Sr2Ru7B8 (P42/m): theory against experiment

Volume: calculated: r2SCAN meta-GGA 12.39 Å³/atom | expt.: 12.40 Å³/atom (diffraction)